First-principles data

NiAsS [Pmn21] / LDA / volume: 14.9 A^3/atom; vs experiment: NiAsS (P213): volume 15.28 Å³/atom (diffraction)
AlGa2B3N2As4 [Cm, monoclinic] / PBEsol / a: 17.98 Å / unit-cell parameter b: 3.403 Å / unit-cell edge length c: 6.004 Å / mass density: 5.040 g/cc / average nearest-neighbor distance ⟨d_NN⟩: 1.915 Å / lattice angle β of the conventional cell: 109.2 °
AlGa2As3 [P3m1, trigonal] / r²SCAN (remark: without LO-TO splitting) / top zone-centre optical mode: 372 cm-1
SrRaBr4 [R-3m, rhombohedral], (0001) biaxial strain, ε = +1% / r²SCAN / static dielectric constant κ: 8.5
Pd3Pt3Cu2 [Immm] / HISS / volume: 14.2 A^3/atom
GaMgP [P4/nmm, tetragonal] / LDA (remark: without LO-TO splitting) / top zone-centre optical mode: 357 cm-1
YInS2 [P63/mmc] / PBEsol / lowest zone-center optical phonon frequency (negative if imaginary): 38.50 cm-1 / mean high-frequency relative permittivity: 8.972 / orientationally averaged refractive index in the long-wavelength limit: 2.995
ordered CaZn0.25Hg0.75As [P1, triclinic] / HSE06 / theoretical E_gap: 0.78 eV
InAgY4 [P4/mmm, tetragonal] / PBEsol / ΔH_f: -0.28 eV per atom
ZnPtMg [Amm2, orthorhombic] / PBEsol (remark: without LO-TO splitting) / top zone-centre optical mode: 316 cm-1
Hg2Zn3S5 [R3m] / r²SCAN / theoretical lowest direct bandgap: 0.950 eV
Al6P5As [C222, orthorhombic], P = 2 GPa / HSE06 / theoretical lowest direct bandgap: 2.193 eV
Cu2Al2STe3 [C2] / PET-MAD-S 1.6 (machine-learned potential) / G_Hill: 26.32 GPa / E_Hill: 68.65 GPa / ν_VRH: 0.304 / longitudinal wave velocity of the polycrystalline aggregate: 4.332 km s⁻¹ / S-wave velocity of the polycrystalline material: 2.299 km s⁻¹ / elastic-constant Debye temperature T_D: 262.2 K
CsCl-type cobalt monosilicide [Pm-3m, cubic], [001] axis strained uniaxially by +1% / PET-OMat-S (machine-learned potential) / lowest zone-center optical phonon frequency (negative if imaginary): 264.0 cm-1
SnAgMg6 [P4/mmm, tetragonal] / LDA / ΔH_f: -0.09 eV per atom
In [P63/mmc], started as P63/mmc / HSE06 / theoretical E_gap: 0.00 eV; vs experiment: In (I4/mmm): band gap 0 eV (a metal, no gap)